SrYCuSe3 (space group Cmcm, #63) / r2SCAN / volume: 24.5 Å^3/atom
Nb5Pd4As4 (space group I4/m, #87) / r2SCAN / volume: 16.2 Å^3/atom [lab value: volume = 15.89 Å³/atom (diffraction)]
Ti2SnO5 (space group P2_1/c, #14) / r2SCAN / volume: 13.4 Å^3/atom
LuPd2Au (space group P4/mmm) / r2SCAN / volume: 17.2 Å^3/atom
LaHgMo2O8 (space group P-1, #2) / r2SCAN / volume: 18.4 Å^3/atom
RaBaSn2O6 (space group Fm-3m) / r2SCAN / volume: 14.4 Å^3/atom
CsC2O2 (space group C2/m) / r2SCAN / volume: 18.9 Å^3/atom
GaAl2Se3Br2 (space group P-3m1, #164) / r²SCAN+D4 / volume: 27.0 Å^3/atom
Zn5Al (space group Cmmm) / r2SCAN / volume: 14.8 Å^3/atom
KPb2Br5 (space group I4/mcm, #140) / r²SCAN+rVV10 / volume: 30.8 Å^3/atom
Pd2CuBe (space group Fm-3m, #225) / PBEsol / volume: 12.1 Å^3/atom
AgAlSnSe4 (space group I-4, #82) / r2SCAN / volume: 27.3 Å^3/atom
Ca2Sn3Te5 (space group R-3m, #166) / r²SCAN+rVV10 / volume: 32.1 Å^3/atom
RbBaBeF5 (space group P3m1) / r2SCAN / volume: 16.2 Å^3/atom
potassium hexafluoroarsenate (KAsF6) (space group P312, #149) / r²SCAN+rVV10 / volume: 16.4 Å^3/atom [lab value: KAsF6 (R-3): volume = 14.17 Å³/atom (291 K, diffraction)]
BaIrAs (space group P213) / r2SCAN / volume: 25.0 Å^3/atom
HeCs2PdI6 (space group Fm-3m, #225) / r²SCAN+rVV10 / volume: 37.6 Å^3/atom
HfBBr (space group P-3m1, #164) / r²SCAN+rVV10 / volume: 16.5 Å^3/atom
lithium niobate (LiNbO3) (space group Pna2_1, #33) / r2SCAN / volume: 10.7 Å^3/atom [lab value: LiNbO3 (R3c): volume = 10.55 Å³/atom (diffraction)]
TiNiBe2 (space group P4/mmm) / r2SCAN / volume: 10.7 Å^3/atom
KBeBO3 (space group C2/m, #12) / r²SCAN+rVV10 / volume: 11.8 Å^3/atom
Pt2CuB (space group R3m) / r2SCAN / volume: 12.7 Å^3/atom
Ga(H2PO2)3 (space group R-3c, #167) / r2SCAN / volume: 15.5 Å^3/atom
NaPdCd2 (space group Cmcm, #63) / r2SCAN / volume: 21.4 Å^3/atom
sodium disulfide (Na2S2) (space group Pnnm, #58) / r2SCAN / volume: 23.7 Å^3/atom [lab value: Na2S2 (R-3m): volume = 26.23 Å³/atom (diffraction)]
CsYHgSe3 (space group Cmcm, #63) / r²SCAN+rVV10 / volume: 30.9 Å^3/atom [lab value: volume = 30.65 Å³/atom (153 K, diffraction)]
Rb3Pb3BiO6 (space group R3, #146) / r2SCAN / volume: 26.1 Å^3/atom
O3-potassium chromite / r²SCAN+U+rVV10 / volume: 11.9 Å^3/atom [lab value: volume = 11.97 Å³/atom (diffraction)]
IrCuSnSb (space group P3m1, #156) / r2SCAN / volume: 19.4 Å^3/atom
WOI4 (space group I4/m) / r²SCAN+rVV10 / volume: 30.9 Å^3/atom
magnesium aluminate spinel (space group Fd-3m, #227) / HSE06 / volume: 9.4 Å^3/atom [lab value: volume = 9.87 Å³/atom (diffraction)]
Ti2CN (space group C2/m) / r2SCAN / volume: 9.8 Å^3/atom